First-principles data

| formula | symmetry | case | functional | remark | result | lab value |
|---|---|---|---|---|---|---|
| GaAlAg2Mg2Ba2 | Pm, No. 6 | - | DFT-PBEsol | - | density of states within about 0.4 eV of the Fermi level 0.647 states/eV per atom; energy of mixing from BaMgAgGa and BaMgAgAl in the R3m structure 0.196 meV/atom | - |
| Nb3Ta4ZrN8 | P3m1, No. 156 | - | DFT-HSE06 | - | shear modulus (Hill average) 231.4 GPa; Young's modulus (Hill average) 568.9 GPa; elastic constant C11 670.3 GPa; elastic constant C12 223.8 GPa; elastic constant C13 165.5 GPa; elastic constant C33 699.3 GPa | - |
| Ga2AuPt (110) surface | Pmc21, No. 26 | 9.3-Å-thick slab | DFT-r2SCAN | - | surface energy 1.02 J/m2 | - |
| In2GaPSb2 | I-4m2 | (100) surface, 6.6 Å film | DFT-PBEsol | doubtful | work function 4.58 eV | - |
| zinc-blende CdSe | F-43m | Ti substituting for Cd, 1 in 16 | DFT-r2SCAN | - | substitution energy -0.19 eV | - |
| TaTe5 | Cmcm, No. 63 | two-dimensional (2D) nanosheet, layer count 2 | r2SCAN+D3(BJ) | - | mean distance to the nearest neighbour 2.845 Å; height between the outermost atoms 11.93 Å; mean spacing of the layers 7.138 Å | - |
| GaYGe (11-20) surface | P3m1, No. 156 | 4.1-Å-thick slab | r2SCAN+D3(BJ)-ATM | - | work function 4.30 eV | - |
| Cu2MnSiS4 | I-42m | (100) surface, 13.2 Å film | DFT-HSE06 | - | ionization energy 6.89 eV | - |
| ZnRbP | P63/mmc, No. 194 | - | optPBE-vdW | - | hole mass (harmonic mean over directions) 0.167 m_e | - |
| AlZr2Si2 | - | slab model of the (100) surface, ~8 Å thick, indexed on the ordered crystal's axes, outermost Al replaced by Sn | DFT-r2SCAN | - | work function 4.25 eV | - |
| rhombohedral trinickel diselenide (10-10) surface | - | 5.1-Å-thick slab | HSEsol | - | computed band gap 0.00 eV | - |
| Al2SrGe2O8 (10-11) surface | P-3, No. 147 | 11.9-Å-thick slab | DFT (LDA) | - | computed smallest direct gap 2.138 eV | - |
| Pd4Sr2PAs3 | P-4m2, No. 115 | Si_As (5-fold site), site fraction 1/12 | DFT-HSE06 | - | density of states within about 0.4 eV of the Fermi level 0.371 states/eV per atom | - |
| SnZn6Ag6 | C2/m, No. 12 | - | DFT-r2SCAN | doubtful: the cell's symmetry or starting geometry may have kept it from a lower structure | lattice constant a 10.74 Å; lattice constant b 8.878 Å; lattice constant c 5.142 Å | - |
| Pt2Mo (100) surface | Immm, No. 71 | 8.2-Å-thick slab | HSEsol+SOC | - | work function 5.01 eV | - |
| Al5PAsSb3 | Imm2, No. 44 | - | DFT-r2SCAN | - | mean electron effective mass 0.40 m_e | - |
| Al2InSc3N6 | C2/m, No. 12 | Vac_Sc^× (site 2 of 2), 36-atom host supercell, chemical potentials taken from the elemental phases | BEEF-vdW | doubtful: it includes the strain energy of another functional's geometry | formation energy 8.29 eV | - |
| ZnN6 | C2, No. 5 | - | DFT-HSE06 | - | formation energy 0.48 eV/atom | ZnN6 (phase not stated): formation enthalpy = 52 kcal/mol, or 0.322 eV/atom (298.15 K) |
| magnesium orthosilicate (001) surface | Fddd, No. 70 | 5.4-Å-thick slab | DFT-HSE06 | - | electron affinity 3.00 eV | - |
| Zr3HfO8 | C222, No. 21 | - | DFT (LDA) | - | computed widest gap near the Fermi level 3.897 eV; computed gap between filled and empty levels 3.897 eV | - |
| PbSi3 | P-4m2, No. 115 | Al_Pb, site fraction 1/8 | LAK | - | density of states within about 0.4 eV of the Fermi level 0.193 states/eV per atom | - |
| Ge6SSe4Te | P1, No. 1 | - | SCAN0 | doubtful | computed widest gap near the Fermi level 1.034 eV; computed gap between filled and empty levels 1.034 eV | - |
| CuPSe (001) surface | Pnma, No. 62 | 8.0-Å-thick slab | DFT-HSE06 | - | work function 5.34 eV | - |
| CoIrNi5Ru5 | Imm2, No. 44 | - | DFT-PBEsol | - | net magnetic moment 0.18 μB/atom | - |
| Zn3HgS4 | Pmn21, No. 31 | Bi_S (site 2 of 3), site fraction 1/16 | r2SCAN+D3(BJ)-ATM | - | net spin moment of the cell 1 μB; largest spin moment on one atom 0.239 μB | - |
| Sr2CuFeO3S | P4/nmm | (100) surface, 5.8 Å film | DFT-PBEsol | doubtful: a reported test of magnetic order or of stability may not show what is said of it | net magnetic moment 0.54 μB/atom | - |
| Ba3Ge4 (100) surface | Immm, No. 71 | 8.5-Å-thick slab | DFT-HSE06 | - | computed band gap 0.00 eV | - |
| InY2N (001) surface | Cmcm, No. 63 | 9.6-Å-thick slab | DFT-r2SCAN | - | density of states within about 0.2 eV of the Fermi level 0.546 states/eV per atom | - |
| iron | P6/mmm, No. 191 | - | DFT-r2SCAN | doubtful: it relaxed to a cell whose proportions differ from the given one's by over 8% | volume 12.3 Å³/atom | Fe (Im-3m): volume = 11.70 Å³/atom (8 K, diffraction) |
| ZnMgCaBa | F-43m, No. 216 | Vac_Mg^×, periodic cell with 32 atoms | DFT-HSE06 | - | density of states within about 0.4 eV of the Fermi level 0.759 states/eV per atom | - |
| Al4Mn3 | I4/mmm, No. 139 | Re_Mn (8-fold site), site fraction 1/15 | DFT-r2SCAN | doubtful: the cells may be in different spin or electronic states, so their differences needn't come from the stated change | lattice constant a 3.087 Å; lattice constant c 21.14 Å; mean distance from the doped site to its 8 nearest neighbours 2.630 Å; change in volume per atom -0.474 % | - |
| CoAuS2 (010) surface | P2/c, No. 13 | 16.6-Å-thick slab | HSEsol | - | ionization energy 5.41 eV | - |